DFT results

Br6TiTl2 (No. 12)
functional: MVS
calculated lowest direct bandgap: 1.779 eV

AgK3O2 (No. 72)
functional: r2SCAN+D3(BJ)
average high-frequency dielectric constant: 3.413
n_avg (long-wavelength limit, mean over directions): 1.848

Al6P5As (P3m1)
functional: PBEsol
directional harmonic mean hole mass ⟨1/m_h*⟩⁻¹: 0.381 m₀
modulus of rigidity (Hill average): 44.41 GPa
Young's modulus E in the Hill approximation: 113.3 GPa
elastic stiffness constant C11: 152.2 GPa
elastic stiffness constant C12: 55.03 GPa

Ga2PtRu (No. 123)
functional: PBEsol
remark: without LO-TO splitting
maximum zone-center phonon frequency (no LO-TO splitting): 235 cm-1

CaLa2Pt3 (No. 123)
functional: r2SCAN
lattice parameter a: 3.606 Å
c-axis lattice parameter: 10.78 Å
crystal density: 10.69 g/cm^3
nearest-neighbor distance averaged over all atoms: 3.097 Å
average distance between Pt and its 8 nearest neighbours: 3.120 Å

ordered Si0.5Ge0.125Sn0.375 (No. 3)
functional: PET-OMat-S (machine-learned potential)
formation enthalpy: 0.14 eV per atom

AsP2Sc4Te (No. 65)
functional: MACE-MPA-0 (machine-learned potential)
remark: without LO-TO splitting
maximum zone-center phonon frequency (no LO-TO splitting): 273 cm-1

InNi2Pd (No. 123), lattice parameters set to Ni2AuIn values
functional: HSE06
N(E) within ~0.2 eV of E_F: 0.346 states/eV per atom
spin polarisation near the Fermi level: -24.98 %
largest atomic spin magnetic moment: 0.885 Bohr magnetons

Ga6NPSb4 (No. 21)
functional: SG4
volume per atom: 23.4 Å³ per atom

BaPd2Al (Pmmn)
functional: PET-OMat-S (machine-learned potential)
volume per atom: 24.6 Å³ per atom

GaN4Sc2Y (No. 47)
functional: PET-OMAD-S (machine-learned potential)
volume per atom: 11.6 Å³ per atom

SnTaNbO6 (Cm), -1% biaxial strain in the (001) plane
functional: Hartree-Fock
remark: doubtful: it relaxed to a cell whose proportions differ from the given one's by over 8%
calculated lowest direct bandgap: 10.75 eV

CNa (No. 189)
functional: PBEsol
static dielectric constant ε_0: 9.0

RbLi2P (R-3m)
functional: PBEsol
calculated VBM–CBM gap: 0.50 eV

HfLu3Pd4 (No. 8), uniaxial strain ∥ [001]: +0.8%
functional: r2SCAN
lattice parameter a: 7.046 Å
unit-cell parameter b: 8.972 Å
c-axis lattice parameter: 5.416 Å
crystal density: 11.62 g/cm^3
nearest-neighbor distance averaged over all atoms: 2.784 Å
shortest bond length from Lu to its first coordination sphere: 2.779 Å

Mg2AuAlTe4 (I-42m)
functional: PBEsol
remark: without LO-TO splitting
maximum zone-center phonon frequency (no LO-TO splitting): 302 cm-1

Mg2Cd3S5 (R3m), +1.5% biaxial strain in the (0001) plane, other dimensions held
functional: r2SCAN
nearest-neighbor distance averaged over all atoms: 2.510 Å
shortest bond length from Cd to its first coordination sphere: 2.556 Å
longest Cd–neighbour distance in the first coordination sphere: 2.567 Å

B2 TiCo (Pm-3m), +3% biaxial strain in the (110) plane, other dimensions held
functional: PBEsol
N(E) within ~0.2 eV of E_F: 1.017 states/eV per atom
average Fermi velocity: 3.114 10⁵ m/s
spin polarisation near the Fermi level: 29.26 %
largest atomic spin magnetic moment: 0.946 Bohr magnetons
strain energy per atom: 27.12 meV atom⁻¹
avg. in-plane stress (+ = tension): 10.81 GPa

3R-MoSe2
functional: r2SCAN+D3(BJ)
volume per atom: 20.5 Å³ per atom

ordered Ti3ZnAl0.5In1.5 (No. 107)
functional: r2SCAN
volume per atom: 17.2 Å³ per atom

Pd2SnY (No. 225)
functional: PBEsol
remark: doubtful: differences from other cells or methods may come from unequal k-meshes, smearings or other settings; without LO-TO splitting
maximum zone-center phonon frequency (no LO-TO splitting): 174 cm-1

Ge2Hf6Ni (No. 189), uniaxial strain ∥ [0001]: -0.5%
functional: HSE06
volume per atom: 19.1 Å³ per atom

K2NaBi (F-43m)
functional: r2SCAN
formation enthalpy: -0.50 eV per atom

ordered Sr0.25Ba0.75S (No. 123)
functional: PBEsol
formation enthalpy: -2.14 eV per atom

MnTe (Cmc21), +2.4% uniaxial strain along [100], other dimensions held
functional: PBEsol
magnetic moment: 0.00 μ_B/atom

PbCl4 (I-42m), at 1.5 GPa
functional: sX-LDA
volume per atom: 25.8 Å³ per atom
experiment: PbCl4 (C2/c) at ambient pressure: volume = 30.40 Å³/atom (150 K, diffraction)

AgCo7 (No. 123)
functional: r2SCAN
lowest zone-center optical phonon frequency (negative if imaginary): 74.32 cm-1

Cd6S5Se (No. 189)
functional: LDA
formation enthalpy: -0.65 eV per atom

Nb, uniaxial strain ∥ [001]: +1.5%
functional: PBEsol
volume per atom: 17.6 Å³ per atom
experiment: unstrained Nb (Im-3m): volume = 17.98 Å³/atom (diffraction)

La3LuO6 (No. 156), +3.6% uniaxial deformation along [0001], cell otherwise fixed
functional: DSH+SOC
calculated VBM–CBM gap: 6.49 eV

Ti4Al3 (P6/mmm), +3% shear strain between [1-100] and [0001]
functional: MACE-MPA-0 (machine-learned potential)
lowest zone-center optical phonon frequency (negative if imaginary): 103.7 cm-1

Ba3Ca3Bi2SbH3 (R32)
functional: r2SCAN+D3(BJ)
calculated VBM–CBM gap: 1.09 eV